First-principles data

Calculations on monoclinic K₃SbO₄ [P2/c, monoclinic] with DFT-HSE06 yield a calculated band-gap energy of 3.83 eV.
With DFT-HSE06, we obtain for cubic Ga₄As₃P [P4̄3m, cubic] a calculated direct band gap of 1.66 eV and a calculated band gap with SOC of 1.56 eV. Measurements on Ga4As3P (alloy, F-43m) find a band gap of 1.72 eV (film, photoluminescence).
With DFT-r2SCAN, we obtain for a (311̄) slab of triclinic Zr₃SbO₈ [P1, triclinic] an E_surf of 1.10 J/m^2.
With DFT-r2SCAN, we obtain for orthorhombic Pd₃K₂S₄ [Fmmm, orthorhombic] a ρ_calc of 4.12 g cm⁻³, an energy above the lowest-energy combination of other phases of -30 meV/atom and an E_coh per atom of 3.70 eV atom⁻¹.
Calculations on rhombohedral Hf₂₇Li₉N₃₂ [R3̄m, rhombohedral] with DFT-r2SCAN yield a V/N of 11.0 Å3/atom.
Calculations on monoclinic Ni₂La₅Si₃ [P2₁/m, monoclinic] with DFT-r2SCAN yield a weighted surface energy of the Wulff shape of 0.88 J/m^2, a dominant facet family's share of the equilibrium crystal shape (ECS) area of 19 %, a flatness of the Wulff polyhedron of 1.03, an elongation of the crystal's equilibrium form of 1.26, a Wadell sphericity of the Wulff polyhedron of 0.94 and a formation energy of a 5-nanometer particle of -0.484 eV atom⁻¹.
With DFT-r2SCAN, we obtain for orthorhombic IrSiTe [Fdd2, orthorhombic] a clamped-ion permittivity ε∞ computed with the r2SCAN functional of 17.60.
With PBE0, we obtain for monoclinic Mg₃Lu₂O₆ [C2/m, monoclinic] a V/N of 11.9 Å3/atom.